{"compound": "ZrPtGe", "space_group": "F-43m", "method": "r2SCAN meta-GGA", "volume [Å^3/atom]": 19.6, "lab value": "ZrPtGe (Pnma): volume = 16.91 Å³/atom (295 K, diffraction)"}
{"compound": "Ba2CaAl2O6", "space_group": "R-3m", "method": "r2SCAN meta-GGA", "volume [Å^3/atom]": 15.7}
{"compound": "NaSc3S4", "space_group": "P6_3mc", "method": "r²SCAN+rVV10", "volume [Å^3/atom]": 18.7}
{"compound": "MgNb3O8", "space_group": "P2", "system": "nonmagnetic calculation", "method": "r2SCAN meta-GGA", "volume [Å^3/atom]": 11.4}
{"compound": "Mg2ThSiN4", "space_group": "P3121", "method": "r2SCAN meta-GGA", "volume [Å^3/atom]": 12.9}
{"compound": "Y2BeO4", "space_group": "Pnma", "method": "r2SCAN meta-GGA", "volume [Å^3/atom]": 13.0, "lab value": "volume = 12.98 Å³/atom (diffraction)"}
{"compound": "ZrNb10N", "space_group": "P4/nmm", "method": "r2SCAN meta-GGA", "volume [Å^3/atom]": 17.1}
{"compound": "La5Sb38As5", "space_group": "P4/mmm", "system": "no spin", "method": "r²SCAN+rVV10", "volume [Å^3/atom]": 29.3}